1. Y2NpS3 in I4/mmm: DFT (r2SCAN) formation energy -2.20 eV per atom
2. tetragonal RuNb: r2SCAN+rVV10 formation energy -0.22 eV per atom
3. Ga2NiCe in Cmmm: DFT (r2SCAN) formation energy -0.65 eV per atom
4. Fe2CaSi4O12 in C2: r2SCAN+U formation energy -2.80 eV per atom
5. Bi2CaO5 in Pbca: DFT (r2SCAN) formation energy -1.67 eV per atom
6. Ag2BaSiTe4 in I222: r2SCAN+rVV10 formation energy -0.61 eV per atom
7. PrNiHg in Cmcm: DFT (r2SCAN) formation energy -0.41 eV per atom
8. V4TaHf in F-43m: DFT (r2SCAN) formation energy -0.02 eV per atom
9. SbAsSe3 in P21/c: r2SCAN+rVV10 formation energy -0.19 eV per atom
10. O′3-Ni2Na3SbO6: r2SCAN+U formation energy -1.73 eV per atom
11. AlLu3O6 in R-3: DFT (PBEsol) formation energy -3.47 eV per atom
12. Ba2AlCr2F11 in P32: r2SCAN+U formation energy -3.59 eV per atom
13. Nowotny–Juza MgLiAs: DFT (r2SCAN) formation energy -0.89 eV per atom
14. TiS in P63/mmc: DFT (r2SCAN) formation energy -1.59 eV per atom; vs observed: formation enthalpy = -269.8 kJ/mol, or -1.398 eV/atom (thermochemical tables of Kubaschewski et al.)
15. Pd4Mn in I4/m: DFT (r2SCAN) formation energy -0.29 eV per atom
16. defect chalcopyrite In2ZnTe4: r2SCAN+rVV10 formation energy -0.47 eV per atom
17. AuMg4Ca in Pmma: DFT (r2SCAN) formation energy -0.34 eV per atom
18. InMg3 in P63/mmc: DFT (LDA) formation energy -0.11 eV per atom
19. vacancy-ordered double perovskite Rb2TeCl6 in Fm-3m: r2SCAN+rVV10 formation energy -1.56 eV per atom; vs observed: formation enthalpy = -1237 kJ/mol (single crystal, 298 K)
20. Mo2O3 in R-3c: r2SCAN+U formation energy -1.93 eV per atom
21. InNa3F6 in P21/c: DFT (r2SCAN) formation energy -2.95 eV per atom
22. Ca2Ce2H9 in I4/mmm: DFT (r2SCAN) formation energy -0.65 eV per atom
23. bixbyite-type Tm2S3: DFT (r2SCAN) formation energy -2.41 eV per atom
24. HoMnSn2 in Pbam: DFT (r2SCAN) formation energy -0.48 eV per atom
25. CoSr2Si2O7 in C2/c: r2SCAN+U formation energy -2.99 eV per atom
26. B2 CoZr: DFT (r2SCAN) formation energy -0.32 eV per atom; vs observed: formation enthalpy = -71.6 kJ/mol (298 K, direct synthesis calorimetry)
27. Ta2Ho2C3 in C2/m: DFT (r2SCAN) formation energy -0.65 eV per atom
28. MgCuAs in P4/nmm: DFT (r2SCAN) formation energy -0.43 eV per atom
29. wurtzite-derived WZn3N4: DFT (r2SCAN) formation energy -0.42 eV per atom
30. CaI4 in P-1: r2SCAN+rVV10 formation energy -1.07 eV per atom
31. TiMgBi2O6 in R3: DFT (r2SCAN) formation energy -2.25 eV per atom
32. Ta4HfBa3O15 in Pc: r2SCANh formation energy -3.38 eV per atom